First-principles data

| crystal | space group | method | result | lab value |
|---|---|---|---|---|
| strontium hydride iodide | P4/nmm, tetragonal | r²SCAN+rVV10 | volume per atom 26 Å^3/atom | volume = 26.91 Å³/atom (diffraction) |
| ordered TlI₁.₅Br₀.₅ | I4mm, tetragonal | G0W0 from r²SCAN (with r²SCAN's spin-orbit coupling added) | computed lowest direct energy gap at the G0W0 level including spin–orbit interaction 2.89 eV; computed difference between the direct and fundamental band gaps (G0W0+SOC) 0.26 eV | - |
| tetragonal silicon disulfide | I-42d, tetragonal | HSE | computed lowest direct bandgap 4.41 eV; density ρ 2.26 g/cm³ | SiS2 (orthorhombic, Ibam): density = 2.04 g/cm³ |
| Y₂RuPd | Fm-3m, cubic | r²SCAN | volume per atom 20 Å^3/atom | - |